Within DFT-r2SCAN, PbCoRh2 [No. 139] (remark: doubtful: it relaxed to a cell whose proportions differ from the given one's by over 8%) is found to have a volume of 15 Å³/atom. Within PET-OMat-S (machine-learned potential), PbSn3Co2 [No. 224] is found to have a volume of 21 Å³/atom. Ga2IrO6 [No. 58] was studied in DFT-r2SCAN, where its volume equals 11 Å³/atom. MoHf2Cd [No. 123] was studied in DFT-PBEsol, where its volume equals 19 Å³/atom. Within BEEF-vdW, Zr3As [No. 82] is found to have a volume of 21 Å³/atom. Au2CuAgIn4Te8 [Amm2] (+3% biaxial strain in the (001) plane) was studied in DFT-r2SCAN, where its volume equals 33 Å³/atom. La4PTe2O [P2/m] was studied in DFT-PBEsol, where its volume equals 27 Å³/atom. LuBaP2O8 [No. 164] (pressure: 8 GPa) was studied in DFT-PBEsol, where its volume equals 14 Å³/atom. InCu2Mn6 [No. 71] was studied in DFT-r2SCAN (remark: not the ground state; doubtful), where its volume equals 12 Å³/atom. Within DFT-HSE06, Pd6Si [No. 123] (pressure: 6 GPa) is found to have a volume of 15 Å³/atom. NaCl-type HgS was studied in r²SCAN+D3(BJ), where its volume equals 21 Å³/atom. As measured, HgS (F-43m) has a volume of 25.05 Å³/atom (diffraction). Within DFT (LDA), MoSTe [No. 186] is found to have a volume of 20 Å³/atom. LuBiO4 [P21/c] (-1% uniaxial strain along [001]) was studied in PET-MAD-S 1.6 (machine-learned potential), where its volume equals 13 Å³/atom. Within PET-OMat-S (machine-learned potential), TiZrO4 [No. 113] (+2% uniaxial deformation along [001]) is found to have a volume of 12 Å³/atom. InGaPAs [No. 17] was studied in DFT-r2SCAN, where its volume equals 24 Å³/atom. Within DFT-PBEsol, Ga4BP4Sb [No. 160] is found to have a volume of 20 Å³/atom. Within r²SCAN+D3(BJ), NaC9H7O7 [No. 2] (-1% uniaxial deformation along [001]) is found to have a volume of 10 Å³/atom. Experiment gives unstrained NaC9H7O7 (P-1) a volume of 10.08 Å³/atom (296 K, diffraction). Within OFR2, Li5PTe [No. 123] is found to have a volume of 17 Å³/atom. Ru2MoNb3 [No. 123] (-1% biaxial strain parallel to (001)) was studied in DFT-r2SCAN, where its volume equals 16 Å³/atom. Within DFT-r2SCAN, Fe2CrCSn [No. 123] (+2% biaxial strain parallel to (001)) (remark: doubtful) is found to have a volume of 13 Å³/atom. Within DFT-PBEsol, Ni2PtCu5 [No. 139] is found to have a volume of 12 Å³/atom. Al2Fe8Si [No. 12] (ferromagnetic) was studied in DFT-PBEsol, where its volume equals 11 Å³/atom. Ag4Au5Sb [No. 156] was studied in DFT-PBEsol, where its volume equals 20 Å³/atom. TaHf3C4 [No. 221] was studied in DFT-r2SCAN, where its volume equals 12 Å³/atom.